First-principles data

## Hf3ZrCN3 [#221], +1.6% (110) biaxial strain
DFT-r2SCAN results
remark: without LO-TO splitting
highest phonon wavenumber at q = 0 (without LO–TO splitting): 563 cm⁻¹

## Sr2CN2O [#166]
DFT-HSE06 results
mean atomic volume: 17 A^3/atom

## In3GaSe3S [#8], 4 GPa
r2SCAN+D3(BJ) results
calculated minimum direct energy gap: 1.066 eV

## α-AgGaO2 [R-3m], +4.5% shear strain between [1-100] and [11-20]
GW (G0W0 from PBEsol) results
calculated E_gap: 1.6 eV
expt.: unstrained AgGaO2 (R-3m): optical gap 2.4 eV (powder, optical onset)

## Ba2GaAl [R3m]
PET-OMAD-S (machine-learned potential) results
B0: 22 GPa

## ScInAl2O6 [#164], 12 GPa
DFT-HSE06 results
ΔV/V0: -4.975 %

## MgZnO2 [#160]
rigid-ion Morse (force field) results
mean atomic volume: 12 A^3/atom

## RbLiCdO2 [#12], +2% (001) biaxial strain
DFT-PBEsol results
strain energy per atom: 4.034 meV per atom
mean in-plane stress σ∥ (positive = tensile): 1.978 GPa

## In2Ga2PAs3 [R3m], +2% biaxial strain in the (10-10) plane
DFT-r2SCAN results
mean atomic volume: 26 A^3/atom

## CdHgZn2S4 [#156]
DFT-PBEsol results
remark: doubtful
average ε∞: 7.158
lattice thermal conductivity (κxx + κyy + κzz)/3 at 300 K: 2.768 W m⁻¹ K⁻¹
300 K lattice thermal conductivity (LTC) transverse to the c axis: 3.398 W m⁻¹ K⁻¹
c-axis component of the lattice thermal conductivity tensor at 300 K: 1.508 W m⁻¹ K⁻¹
isotopically pure lattice thermal conductivity κ_pure at 300 K, averaged over x, y and z: 2.826 W m⁻¹ K⁻¹
zero-frequency electronic refractive index (directional average): 2.675

## CdHg2SSe2 [Cmc21]
DFT-HSE06 results
calculated E_gap: 0.6 eV

## Li5PO [#123]
DFT-PBEsol results
enthalpy of formation: -1.0 eV per atom

## CdZnSi2SbP3 [#1], 8 GPa
DFT-PBEsol results
lowest optical-branch frequency at the BZ center (negative for an imaginary mode): 46.34 cm⁻¹

## Ni2AuAg [#225]
DFT (LDA) results
net magnetic moment μ: 0.1 μB per atom

## Pd3Rh [Pm-3m]
DFT-PBEsol results
calculated E_gap: 0.0 eV

## Au2GaAlO4 [#51]
DFT-r2SCAN results
hole conductivity effective mass (directional harmonic mean): 0.649 m0

## HfZrTiTeS5 [#1]
r2SCAN+rVV10 results
calculated E_gap: 0.6 eV

## GaAl3AsSb3 [P3m1]
PBEsol+D3(BJ) results
mean atomic volume: 27 A^3/atom

## RhNi3 [#139]
DFT-r2SCAN results
DOS within ~0.2 eV of EF: 1.043 states/eV per atom
⟨vF⟩: 3.042 10⁵ m/s
degree of spin polarisation around EF: -66.13 %
highest spin moment of any atom: 0.876 μB

## cubic antiperovskite Ca3GeO [#221]
BLYP results
remark: doubtful
lowest optical-branch frequency at the BZ center (negative for an imaginary mode): 84.28 cm⁻¹

## CaZrIr2Al [#119]
WC results
mean atomic volume: 20 A^3/atom

## Mg2TiCd [#123]
rSCAN results
remark: not the ground state
enthalpy of formation: 0.0 eV per atom

## Cd3MgS2Se2 [#160]
r2SCAN+D3(BJ)-ATM results
mean atomic volume: 26 A^3/atom

## Lu2Si2O7 [C2/m]
DFT-r2SCAN results
lowest optical-branch frequency at the BZ center (negative for an imaginary mode): 90.82 cm⁻¹
lattice thermal conductivity (κxx + κyy + κzz)/3 at 300 K: 9.969 W m⁻¹ K⁻¹
isotopically pure lattice thermal conductivity κ_pure at 300 K, averaged over x, y and z: 9.981 W m⁻¹ K⁻¹
expt.: thermal conductivity 4.4 W/(m K) (295 K)